First-principles data

We ran B3LYP on trigonal SrMg₂Sb₂ (P3̄m1) and found that its volume is 31.3 Å³ per atom. In experiments on SrMg2Sb2 (P-3m1), the volume is 29.96 Å³/atom (diffraction).

When trigonal Rb₂AgRhH₆ (P3̄m1) (ε_biax = -3% in the (0001) plane) is calculated with optB88-vdW, the volume is 15.4 Å³ per atom.

We ran BEEF-vdW on tetragonal Pb₂BiNbO₆ (P4/mmm) and found that its volume is 15.8 Å³ per atom.

We ran PET-OMat-S+D3(BJ) (machine-learned potential) on triclinic TaVO₅ (P1̄) and found that its volume is 11.2 Å³ per atom. Experiment gives TaVO5 (Pnma) a volume of 16.19 Å³/atom (diffraction).